PBE+D4 run on AlBP₂, freestanding sheet finished: ionization potential (IP) = 5.43 eV
PBE run on NbIr₂BiS₈, freestanding sheet (remark: doubtful) finished: ionization potential (IP) = 5.88 eV
PBE run on AuGaSTe [R3m], (11-20) surface, 4.3 Å film finished: ionization potential (IP) = 5.54 eV
PBE run on α-Li₂O (111) surface, film 16.0 angstroms in thickness finished: ionization potential (IP) = 3.94 eV
PBE0@PBE run on rock-salt KCl [Fm-3m], (001) surface, 15.6 Å film finished: ionization potential (IP) = 7.66 eV [measured: KCl (Fm-3m): ionisation energy = 8.6 eV (slow-electron absorption)]
PBEsol+D3(BJ) run on zinc-blende ZnSe [F-43m], (110) surface, 8.0 Å film finished: ionization potential (IP) = 5.86 eV [measured: ionisation energy = 6.82 eV ((110) face, photothreshold)]
PBE+D3(BJ) run on SnGeO₄ (100) surface [P4̄2₁m], film 7.0 angstroms in thickness finished: ionization potential (IP) = 8.01 eV
LAK run on ferroelectric NaNO₂ (010) surface, film 8.1 angstroms in thickness finished: ionization potential (IP) = 6.61 eV
r²SCAN+D3(BJ) run on BCT-ZnO (100) surface, film 8.3 angstroms in thickness finished: ionization potential (IP) = 5.70 eV [measured: ZnO (P63mc): ionisation energy = 7.92 eV]
PBEsol run on Cd2SeTe [P3m1], (11-20) surface, 8.8 Å film finished: ionization potential (IP) = 5.56 eV
rSCAN run on GeBi₂Te₄ [R3m], freestanding sheet, 2 ML (remark: doubtful) finished: ionization potential (IP) = 5.48 eV
PW91 run on WSeTe, freestanding sheet (remark: doubtful) finished: ionization potential (IP) = 5.35 eV
r²SCAN+rVV10 run on Bi3SbTe6 [Cm], sheet, 1 layer finished: ionization potential (IP) = 5.45 eV
HSE06 run on W₄Se₇S, antimony dopant on a tungsten site (next to 6 Se) in a sheet, with 8.33% antimony (remark: doubtful: the k-mesh, or the interpolation on it, may be too coarse) finished: ionization potential (IP) = 5.11 eV
HSE06 run on Si₃H, freestanding sheet, outermost H replaced by Br finished: ionization potential (IP) = 5.80 eV
HSE06@PBE run on alpha-GeTe (112̄0) surface, film 10.4 angstroms in thickness finished: ionization potential (IP) = 4.80 eV
HSE06@PBE run on PtPdS₂, film, in (100) orientation,, ~9 Å thick ({101} of the parent tetragonal lattice) finished: ionization potential (IP) = 6.22 eV
optB88-vdW run on Ga₂NP (112̄0) surface [R3m], film 5.3 angstroms in thickness finished: ionization potential (IP) = 5.43 eV
vdW-DF-C09 run on Pb₃SnSe₂Te₂ (100) surface [C2/m], film 21.6 angstroms in thickness finished: ionization potential (IP) = 3.88 eV
PBE run on GeSc2S4 [I-4m2], (100) surface, 7.8 Å film finished: ionization potential (IP) = 4.64 eV
PBEsol run on Pb3S2Se [Immm], (010) surface, 9.0 Å film finished: ionization potential (IP) = 4.44 eV
PBEsol run on MgCaLi₄Si₂ (112̄0) surface [R3m], film 4.5 angstroms in thickness finished: ionization potential (IP) = 3.07 eV
PW91 run on SnGe₂SeTe₂ (010) surface [Cm], film 8.5 angstroms in thickness finished: ionization potential (IP) = 4.73 eV
HSE06@PBE run on ZrGeO₄ (001) surface [I4₁/a], film 10.5 angstroms in thickness finished: ionization potential (IP) = 8.81 eV
LDA run on Ge₂TeSe [Pmc2₁], freestanding sheet, 3 ML (remark: doubtful) finished: ionization potential (IP) = 4.36 eV
PBE run on GeS, sheet finished: ionization potential (IP) = 4.97 eV
PW91 run on AlBN₂ (010) surface [Pmc2₁], film 5.0 angstroms in thickness finished: ionization potential (IP) = 5.19 eV
PBEsol run on N-phase NbNaO₃ (112̄0) surface, film 11.0 angstroms in thickness finished: ionization potential (IP) = 6.51 eV
PBE+D3(BJ) run on MoCrO5S [Pm], sheet, 1 layer (remark: doubtful) finished: ionization potential (IP) = 7.86 eV
HSE06 run on herzenbergite (SnS), (010) slab, film 6.0 angstroms in thickness finished: ionization potential (IP) = 5.49 eV [measured: SnS (Pnma): ionisation energy = 4.71 eV (single crystal, 300 K, XPS)]
PBE run on AlGa₃As₄ (010) surface [Cm], film 7.9 angstroms in thickness finished: ionization potential (IP) = 5.21 eV
PBE+D3 run on SiO2 [I41/amd], (100) surface, 5.3 Å film finished: ionization potential (IP) = 6.78 eV [measured: SiO2 (amorphous): ionisation energy = 9.4 eV]